Simulation summary

| compound | space group | observed | method | elastic constant C33 [GPa] | elastic constant C44 [GPa] | elastic constant C66 [GPa] |
|---|---|---|---|---|---|---|
| dioptase (CuSiO3·H2O) | - | - | rev-vdW-DF2 | 159 | 38.8 | 38.7 |
| α-strontium | - | C44 9.9 GPa (from measured phonon spectra) | revTPSS | 14.4 | 11.9 | 11.9 |
| FeOCl | Pmmn | - | vdW-DF-cx | 19.3 | 9.2 | 45.9 |
| zircon dysprosium vanadate | - | C66 15 GPa (tetragonal I4_1/amd, 298 K, Brillouin scattering) | PBE0 | 334 | 50.6 | 19.1 |